Simulation summary

According to M06-SX, PbSn2Mg2Te5 in I4mm (+3% uniaxial strain along [110], other dimensions held) has a theoretical band-gap energy of 0.97 eV. According to HSE06, HfTa in Pm-3m has a theoretical band-gap energy of 0.00 eV. At the HSE06 level, Rb₂KCu₃Bi₂ in R-3m (keeping the Rb₂KCu₃Sb₂ lattice) shows a theoretical band-gap energy of 1.71 eV. At the r2SCAN0 level, β-TaNO in P2₁/c (shear strain of +0.75% between the [001] and [010] directions) shows a theoretical band-gap energy of 4.18 eV. In the lab, unstrained TaNO (P21/c) shows a band gap of 2.4 eV (powder, diffuse reflectance). According to PBEsol, Ca₄TiRuO₈ in Cmmm has a theoretical band-gap energy of 0.00 eV. According to HISS, Ta₃ZnN in Cmcm (external pressure of 4 GPa) has a theoretical band-gap energy of 0.00 eV. According to r2SCANh, Li₂ZnBr₂I₂ in P1 (uniaxial strain ∥ [010]: +2%) has a theoretical band-gap energy of 4.61 eV. According to SOGGA, PtCo₅Al₆ in Cmmm (external pressure of 8 GPa) has a theoretical band-gap energy of 0.00 eV. According to mBEEF, UAg2Si2 in P4/nmm has a theoretical band-gap energy of 0.00 eV. At the r2SCAN level, BaMg2Au3 in P4/mmm shows a theoretical band-gap energy of 0.00 eV. At the r2SCAN+rVV10 level, H₂Mn₂O₃ in P-3m1 (remark: not the ground state) shows a theoretical band-gap energy of 0.49 eV. According to PBEsol+DMFT, MnGa₄ in Im-3m (remark: not the ground state) has a theoretical band-gap energy of 0.00 eV. Measurements on MnGa4 (Im-3m) find a band gap of 0 eV (a metal, no gap). At the r2SCAN level, ScTiMn4 in F-43m (spins parallel) shows a theoretical band-gap energy of 0.00 eV. At the LDA level, I2Br in C2 (+1% uniaxial strain along [100], other dimensions held) shows a theoretical band-gap energy of 0.98 eV. At the M06-SX level, CaPuO₄ in R-3m (remark: doubtful) shows a theoretical band-gap energy of 0.00 eV. According to HSE06, HgInGa₄Se₈ in P-42m (+0.5% biaxial strain parallel to (001)) has a theoretical band-gap energy of 0.00 eV. According to PBEsol, Gd₄SnPTe₂ in P2/m (P2/m chemical order, 46% hetero-pairs) has a theoretical band-gap energy of 0.00 eV. According to BEEF-vdW, TiNbSe₂Te₂ in P3m1 has a theoretical band-gap energy of 0.00 eV. At the HSE06 level, La4FeCuCo2Ge8 in Cm (at 5 GPa) shows a theoretical band-gap energy of 0.00 eV. According to LDA, Zr₃InN in Pm-3m (uniaxial strain ∥ [001]: -3%) has a theoretical band-gap energy of 0.00 eV. At the LDA level, an atomically thin sheet of Al₂SeS (keeping the Ga₂SeS lattice) shows a theoretical band-gap energy of 1.87 eV. According to DD-r2SCANH, C6H8O4 in P1 (at 4 GPa) (remark: doubtful: the cell's symmetry or starting geometry may have kept it from a lower structure) has a theoretical band-gap energy of 6.52 eV. At the PBEsol+DMFT level, TiZrCN in R3m shows a theoretical band-gap energy of 0.00 eV. At the evGW0@r2SCAN level, Ba2HfOS3 in Immm (+1% biaxial strain in the (001) plane) shows a theoretical band-gap energy of 3.27 eV. According to HSE06, BaMoBiO₆ in P312 (keeping the BaMoSbO₆ lattice) has a theoretical band-gap energy of 0.00 eV. According to LDA, TiMo3S2Te6 in P3m1 has a theoretical band-gap energy of 0.00 eV. According to HSE06, Nb₂MnAu₉ in P4/mmm has a theoretical band-gap energy of 0.00 eV. According to r2SCAN, Li₁₀GeP₂S₁₂ in P4₂mc has a theoretical band-gap energy of 2.42 eV. At the HSE06 level, Re₄FeAl₅ in P4/mmm shows a theoretical band-gap energy of 0.00 eV. According to r2SCAN, Al₇Ni₅ in Pmm2 has a theoretical band-gap energy of 0.00 eV. At the rev-vdW-DF2 level, GeSb₂S₄ in R3m (-1.6% biaxial strain parallel to (0001)) shows a theoretical band-gap energy of 0.15 eV. According to HSE06, FeSnPb in Ima2 (spins ferromagnetic) has a theoretical band-gap energy of 0.00 eV.